Tl2ReCl5F [I4mm] by r2SCAN+rVV10 => calculated min. direct gap 1.87 eV, calculated band gap including spin-orbit coupling 1.53 eV
C6H6MnO6S [Pnma] by r2SCAN+rVV10 => elastic constant C11 25.8 GPa, elastic constant C12 22.8 GPa, elastic constant C13 18.7 GPa, elastic constant C22 112 GPa, elastic constant C23 25.9 GPa, elastic constant C33 34.1 GPa
WCaSrBaO6 [Cm] by r2SCAN shifted to the HSE06 gap => E_onset (direct absorption, α = 1/μm) 4.81 eV, calculated energy difference ΔE (absorption onset minus band gap) 0.31 eV, E_onset (direct absorption, α = 10/μm) 4.97 eV, direct-transition absorption coefficient α(589 nm) 0.00 per μm, ideal solar conversion efficiency of a 0.5 micron thick PV cell without phonon-assisted absorption 0.0 %
Bi2MgEuRb2 [P-4m2] by r2SCAN+rVV10 shifted to the HSE06 gap => ordinary index n_o at 589 nm (E ⊥ c) 2.89, refractive index along the c axis at 589 nm 2.77
ZnCoMn [I4mm] by r²SCAN => volume scaling exponent of the magnetic moment 0.65, bulk modulus 127 GPa
NpFeBr6 [P-31m] by r2SCAN+U+rVV10 shifted to the HSE06 gap => E_onset (direct absorption, α = 1/μm) 3.07 eV, calculated energy difference ΔE (absorption onset minus band gap) 0.35 eV, E_onset (direct absorption, α = 10/μm) 3.21 eV, direct-transition absorption coefficient α(589 nm) 0.00 per μm, ideal solar conversion efficiency of a 0.5 micron thick PV cell without phonon-assisted absorption 3.9 %
ordered ScHf0.5Zr2.5 [I4mm] by r²SCAN => formation energy from the elements 0.08 eV per atom
ordered ScIrGa1.5Al0.5 [Cm] by r²SCAN => 3d-projected local density of states at the Fermi level per eV per scandium atom 0.81, 5d-projected local density of states at the Fermi level per eV per iridium atom 0.45, 4s-projected local density of states at the Fermi level per eV per gallium atom 0.035, 4p-projected local density of states at the Fermi level per eV per gallium atom 0.37, 3p-projected local density of states at the Fermi level per eV per aluminum atom 0.36
Al7Ag5 [Amm2] by r²SCAN => interband imaginary permittivity ε″ at 3 eV 12, interband imaginary permittivity ε″ at 5 eV 2.8
Pd9CaBa2 [R-3m] by r²SCAN => shortest Pd–Pd bond length 2.70 angstrom, first-neighbor distance r(Ca–Pd) 3.15 angstrom, first-neighbor distance r(Ba–Pd) 3.17 angstrom
SnSr2Te3 [Immm] by r2SCAN+rVV10 => rate of change of the band gap with pressure -29.1 meV/GPa, calculated V(dE_g/dV) 1.14 eV, calculated rate of change of the minimum vertical gap with the natural logarithm of volume 0.73 eV, bulk modulus 39.2 GPa
aluminium nitride [P42/mnm] by r²SCAN => bulk/shear modulus ratio 1.82, longitudinal wave speed c_L 10.5 km s⁻¹, transverse wave speed c_T 5.89 km s⁻¹, average acoustic velocity 6.55 km s⁻¹, Debye temperature (Θ_D) 882 K, minimum lattice thermal conductivity κ_min 2.5 W/m·K; vs expt.: AlN (P63mc): longitudinal speed of sound = 10800 m/s, mean speed of sound = 7.092 km/s (single crystal, average of measured single-crystal elastic constants); AlN (wurtzite, P63mc): transverse speed of sound = 6333 m/s, Debye temperature = 1150 K